Calculated properties

Formula	Space group	experiment	Functional	Remark	Cell volume per atom [Å^3/atom]
AsP3	#6	-	PET-MAD-S 1.6+D3(BJ) (machine-learned potential)	-	21
Hf3PtS4Te4	#10	-	r²SCAN+D3(BJ)-ATM	-	27
ordered Cd0.75Hg0.25Se	#26	-	r2SCAN	-	29
PbBi2O6	P-31m	-	optB88-vdW	-	17
K2TeBr4I2	#12	-	HSE06	-	39
LiCd2GaSeS3	#8	-	PBEsol	-	23
Y4Ru2Ag	#166	-	r2SCAN	-	23
V2Fe3Pt3	#21	-	MACE-MPA-0 (machine-learned potential)	-	14
InAl4P2As3	Cm	-	r2SCAN	-	23
BaNiSi	#64	-	PBEsol	-	23
TaNi3	#69	TaNi3 (Pmmn): volume 12.22 Å³/atom (diffraction)	PBEsol	-	12
Mg2Ag3In	#164	-	PET-MAD-S 1.6 (machine-learned potential)	-	18
IrPt2Al4	C2/m	-	r2SCAN	-	15
Fe7InC2	#225	-	SevenNet-l3i5 (machine-learned potential)	-	11
ordered Ba0.5Ca0.5Al2O4	#6	-	r2SCAN	-	11
HfTi2Ru6Fe3C3	#12	-	PBEsol	-	12
Zr3N2	#167	-	r2SCAN	-	14
ordered Mg0.75Zn0.25SiN2	#5	-	r2SCAN	-	10
V2CuGa	P21/m	-	HSE12s	doubtful	13
SbVO4	#88	-	PET-MAD-S 1.6 (machine-learned potential)	-	12
Pd3PtZnCd	I4/mmm	-	PET-OMat-S (machine-learned potential)	-	16
CaAgF4	#88	-	r2SCAN	-	14
BaSr2AlO	P4/mmm	-	HSE06	-	29
V2Al3	#12	-	r2SCAN	-	14